{"compound": "Ru", "space_group": "#229", "method": "LDA", "density of states within about 0.2 eV of the Fermi level [states/eV per atom]": 1.874, "mean Fermi velocity [10⁵ m/s]": 3.797, "energy relative to the hcp structure [meV/atom]": 686.8}
{"compound": "Rh2In2Sn", "space_group": "#164", "method": "r²SCAN", "lattice constant a [Å]": 4.456, "lattice constant c [Å]": 5.559, "density [g/cm³]": 9.628, "mean distance to the nearest neighbour [Å]": 2.719}
{"compound": "YZrB4", "space_group": "#191", "system": "m/n superlattice, m = 1, n = 1", "method": "LDA+SOC", "density of states within about 0.4 eV of the Fermi level [states/eV per atom]": 0.245}
{"compound": "ZrHfNiSi3", "space_group": "Amm2", "method": "HSE06", "lowest optical phonon at the zone centre (negative if imaginary) [cm⁻¹]": 107.6}
{"compound": "AlB2-type CaSi2", "space_group": "#191", "method": "MACE-MPA-0 (machine-learned potential)", "remark": "without LO-TO splitting", "highest zone-center phonon [cm⁻¹]": 364, "expt.": "CaSi2 (layered Zintl phase, R-3m): highest zone-centre phonon 415 cm⁻¹ (powder, Raman spectroscopy)"}
{"compound": "TiGaTa2C4", "space_group": "P2/m", "method": "PBEsol", "phonon-limited resistivity at 300 K [μΩ cm]": 25}
{"compound": "VPd3", "space_group": "Pm-3m", "system": "+2.25% uniaxial strain along [111]", "method": "r²SCAN", "remark": "not the ground state; without LO-TO splitting", "highest zone-center phonon [cm⁻¹]": 218}
{"compound": "LaSeF", "space_group": "#186", "method": "r²SCAN", "formation energy [eV per atom]": -3.2}
{"compound": "RbK2TlCl4", "space_group": "#10", "method": "rSCAN", "remark": "doubtful: it includes the strain energy of another functional's geometry", "formation energy [eV per atom]": -1.9}
{"compound": "SrRhGa", "space_group": "P4/nmm", "system": "+1.5% biaxial strain in the (001) plane", "method": "r2SCAN+SOC", "volume [Å³ per atom]": 24}
{"compound": "RbTcF6", "space_group": "Fm-3m", "system": "+3% biaxial strain in the (110) plane, other dimensions held", "method": "r²SCAN", "mean distance to the nearest neighbour [Å]": 2.002, "shortest distance from Rb to its first shell of neighbours [Å]": 2.870, "longest distance from Rb to its first shell of neighbours [Å]": 2.941}
{"compound": "Sn5C2Ge3", "space_group": "#8", "method": "PBEsol", "volume [Å³ per atom]": 23}
{"compound": "Cd5HgSTe5", "space_group": "#156", "method": "PBEsol", "elastic constant C44 [GPa]": 11.57, "Poisson's ratio (Hill average)": 0.358, "longitudinal speed of sound in a polycrystal [km/s]": 3.160, "transverse speed of sound in a polycrystal [km/s]": 1.485, "elastic Debye temperature [K]": 155.8}
{"compound": "Ca4AsSbO", "space_group": "#107", "method": "GW (G0W0@PBE)", "calculated band gap [eV]": 2.2}
{"compound": "SnPbSi2", "space_group": "#160", "method": "LDA", "remark": "doubtful: the cell and its end members may not have kept one structure", "energy of mixing from SnSi3 and SnPb3 in the R3m structure [meV/atom]": 142.6}
{"compound": "AgSb3", "space_group": "#166", "method": "r²SCAN", "density of states within about 0.2 eV of the Fermi level [states/eV per atom]": 0.497, "mean Fermi velocity [10⁵ m/s]": 10.05}